Q: What does r2SCAN give for RuPdNiSi6 (space group Imm2)?
A: The volume is 14.5 Å³ per atom.

Task: estimate the PBEsol result for LiI (space group P63mc).
Answer: volume 31.8 Å³ per atom
Experimentally, LiI (Fm-3m) has a volume of 27.00 Å³/atom (diffraction).

Q: What does r2SCAN+D3(BJ) give for spinel ZnSc2O4 (-1% biaxial strain in the (001) plane)?
A: The volume is 11.6 Å³ per atom.

Q: What does PBEsol give for Sn2GeSi5 (space group Pm) (+1.5% biaxial strain in the (100) plane)?
A: The volume is 24.6 Å³ per atom.

Q: What does PBEsol give for double perovskite La2CrFeO6 (space group #148)?
A: The volume is 11.6 Å³ per atom.

Q: What does PET-MAD-S 1.6 (machine-learned potential) give for monoclinic ordered Al0.75Ga0.25P (space group #8) (+1.2% uniaxial strain along [010])?
A: The volume is 20.6 Å³ per atom.

Task: estimate the PBEsol result for monoclinic SnGe2S3 (space group #8) (remark: doubtful: it relaxed to a cell whose proportions differ from the given one's by over 8%).
Answer: volume 21.3 Å³ per atom

Task: estimate the GFN1-xTB (tight binding) result for gamma-CuBr (+1% biaxial strain in the (111) plane).
Answer: volume 24.7 Å³ per atom
In the lab, unstrained CuBr (F-43m) shows a volume of 23.03 Å³/atom (diffraction).

Q: What does rev-vdW-DF2 give for trigonal Hg6S3Se2Te (space group #156)?
A: The volume is 29.7 Å³ per atom.

Q: What does PET-OMat-S (machine-learned potential) give for orthorhombic La3Ru4Fe4B6 (space group #42)?
A: The volume is 13.2 Å³ per atom.

Q: What does PBEsol give for cubic BaSrHfZrO6 (space group #216)?
A: The volume is 14.3 Å³ per atom.

Q: What does revPBE+D3(BJ) give for stannite-type Cu2ZnSnS4 (-0.8% uniaxial strain along [001])?
A: The volume is 19.3 Å³ per atom.
Measurements on unstrained Cu2ZnSnS4 (I-4) find a volume of 20.02 Å³/atom (293 K, diffraction).